DFT results

DFT-r2SCAN gives Ga3N2P [P3m1] a near-Fermi-level density of states (DOS, window half-width ≈ 0.4 eV) of 0.042 states/eV per atom.

DFT-PBEsol predicts that YSc2N3 [Immm] has a lowest Γ-point phonon frequency excluding acoustic modes (imaginary reported as negative) of 161.4 cm⁻¹.

DFT-PBEsol gives a neutral Se monovacancy (V_Se) in a sheet of ordered GeS0.5Se0.5 (32-atom supercell) (remark: doubtful) an ionization potential (IP) of 4.56 eV.

DFT-PBE gives a (11-20) slab of Be1 Se2 Zn1 [P3m1] (5.8 Å thick film) a CBM depth below vacuum of 3.59 eV.

SevenNet-0 (machine-learned potential) predicts that ordered PtS0.5Te1.5 [P3m1] (remark: doubtful: it includes the strain energy of another functional's geometry) has an E_f of -0.30 eV/atom.

DFT-PBEsol gives a neutral Bi interstitial in KLiBi2O6 [R3] (30-atom cell) a maximum host-atom displacement of 1.760 Å.

RPBE gives Cu incorporated on the Ag sublattice (Cu_Ag) in Ag1 C2 K1 Mo2 [P-6m2] (substitution level 1/4) (remark: doubtful: it includes the strain energy of another functional's geometry) a substitutional energy of 0.22 eV.

DFT-r2SCAN predicts that the (001) surface of Mg2ZnO3 [Immm] (18.2 Å film) (remark: doubtful: it includes the strain energy of another functional's geometry) has a γ_surf of 2.30 J/m².

RPBE gives a (0 1 0) slab of sinoite (disilicon dinitride oxide) (11.0 Å thick film) (remark: doubtful: it includes the strain energy of another functional's geometry) a γ_surf of 1.85 J/m².

DFT-PBEsol gives a 2D sheet of S4 Sn1 Ta1 an E_vac − EF of 5.51 eV.

rVV10 gives a 2D sheet of ordered W0.5Mo0.5Te2 [Pmmn] (1L) a cleavage energy of 0.46 J/m².

MS2 gives a (1 1 0) slab of zinc blende tin monocarbide (5.4 Å layer with hydrogen surface passivation) a calculated min. direct gap of 2.606 eV.

DFT-r2SCAN predicts that a (1 0 0) slab of indium monochloride [Cmcm] (4.3 Å thick film) has an average nearest-neighbor distance of 2.821 Å, a distance between the top and bottom atomic planes of the slab of 2.177 Å and a shortest interatomic distance d_min of 2.821 Å.

DFT-PBEsol predicts that vanadium aluminium carbide MAX phase [P6_3/mmc] has an a of 2.881 Å, a unit-cell parameter c of 13.03 Å, a D_calc of 4.996 g/cm³, an average nearest-neighbor distance of 2.178 Å and a shortest interatomic distance d_min of 1.999 Å. In the lab, V2AlC (P63/mmc) shows a = 2.91, c = 13.1 Å (MAX phase, single crystal) and a density of 4.87 g/cm³ (MAX phase, single crystal, theoretical density from lattice constants).

DFT (LDA) gives a neutral S vacancy (site 1 of 4) in SnGe3S4 [Pm] (32-atom cell) a calculated maximum gap around the Fermi energy of 0.723 eV and a calculated energy separation between the highest filled and lowest empty states of 0.723 eV. Measurements on Ge0.75Sn0.25S (Pnma) find a band gap of 1.4 eV (nanostructure, diffuse reflectance).

MS2 predicts that Mo1 N2 Si1 [P3m1] has a near-Fermi-level density of states (DOS, window half-width ≈ 0.4 eV) of 0.126 states/eV per atom.

DFT-PBEsol gives the (001) surface of α-PbO2-type GeO2 [Pbcn] (4.8 Å film) a calculated band gap of 2.83 eV. Measurements on bulk GeO2 (rutile, P42/mnm) find an optical gap of 5.35 eV (direct-allowed transition).

DFT-PBE gives a (11-20) slab of ordered Mg0.5Cd0.5Se [P3m1] (4.3 Å thick film) an ionization potential (IP) of 6.17 eV.

DFT-PBEsol gives a (1 0 1) slab of Cu2 Se2 Tl1 [I4/mmm] (7.3 Å thick film) a near-Fermi-level density of states (DOS, window half-width ≈ 0.2 eV) of 0.388 states/eV per atom.

SevenNet-l3i5 (machine-learned potential) predicts that a (11-20) slab of δ-tungsten mononitride (5.7 Å thick film) has a γ_surf of 1.62 J/m².

DFT-PBEsol predicts that Co1 Cu1 Nb1 [Imma] has an a of 4.678 Å, a lattice parameter b of 4.843 Å and a unit-cell parameter c of 6.755 Å.

PBE+D3(BJ) gives PbF4 [I4/mmm] a CBM effective mass of 0.75 m_0.

PW91 gives cubic perovskite BaNbO3 a near-Fermi-level density of states (DOS, window half-width ≈ 0.4 eV) of 0.259 states/eV per atom.

r2SCAN+D4 gives a neutral H interstitial in Ba4ICl7 [Pm] (24-atom cell, from the pure elements) (remark: doubtful: it includes the strain energy of another functional's geometry) a ΔEf of 2.37 eV.

DFT-r2SCAN predicts that Pb incorporated on the Al sublattice (Pb_Al) (site 1 of 3) in ordered Al1.5Ga0.5O3 [Cm] (substitution level 1/9) (remark: doubtful: it includes the strain energy of another functional's geometry) has a substitutional energy of 7.45 eV.

rigid-ion Morse (force field) predicts that a (1 0 0) slab of ordered Zr0.5Ti0.5O2 [C2/m] (10.1 Å thick film) has a γ_surf of 1.63 J/m².

MS2 predicts that Fe1 Mn1 [Pm-3m] (remark: doubtful: the cells may differ in a second way, such as a distortion that only some of them made, so their differences needn't come from the stated change) has a near-Fermi-level density of states (DOS, window half-width ≈ 0.2 eV) of 1.806 states/eV per atom.

DFT-PBE predicts that ordered Sc0.75Al0.25N [Pm-3m] has an atomic volume of 10.9 A^3/atom.

MACE-MPA-0 (machine-learned potential) predicts that Mo2 P4 Ta1 W1 [Amm2] has a bulk elastic modulus of 240 GPa.

DFT-PBE gives a neutral Te monovacancy (V_Te) (site 3 of 5) in Ga7 Te10 [R32] (34-atom supercell) a mean radial shift ⟨Δr⟩ of the defect's first neighbours (negative if inward) of -0.424 Å and a maximum host-atom displacement of 0.566 Å.

WC predicts that the (0001) surface of dhcp La [P63/mmc] (21.2 Å film) (remark: doubtful: it includes the strain energy of another functional's geometry) has a γ_surf of 0.76 J/m².

MACE-MPA-0 (machine-learned potential) predicts that the (010) surface of W3MoSi8 [Cmmm] (7.9 Å film) has a γ_surf of 2.30 J/m².